First-principles data

r²SCAN+U predicts that wurtzite CoO (P6₃mc) has a bulk modulus of 144 GPa. In experiments on CoO (Fm-3m), the bulk modulus is 190.5 GPa (powder, high-pressure X-ray diffraction).

r²SCAN predicts that Cu₄TiS₄ (I4̄2m) (non-spin-polarized) has a bulk modulus of 84 GPa.

r²SCAN gives LuNi₅ (P6/mmm) a bulk modulus of 173 GPa.

GGA-PBE predicts that Ti₂BS (P3̄m1) has a bulk modulus of 140 GPa.

GGA-PBE gives VReB2 (I41md) a bulk modulus of 323 GPa.

r²SCAN+U predicts that Cr₂UO₆ (P3̄1m) has a bulk modulus of 219 GPa.

GGA-PBE gives Ni4CuB4 (Immm) a bulk modulus of 220 GPa.

r²SCAN gives TaZn₂ (P6₃/mmc) a bulk modulus of 169 GPa.

r²SCAN gives Gd₂PtSb₂ (P6₃mc) a bulk modulus of 81 GPa.

r²SCAN+rVV10 gives TlHgAuTe₂ (Pnma) a bulk modulus of 33 GPa.

GGA-PBE predicts that ZrNb₂Si₆ (C222) has a bulk modulus of 159 GPa.

r²SCAN+rVV10 gives Tl₃TmTe₆ (C2/m) a bulk modulus of 32 GPa.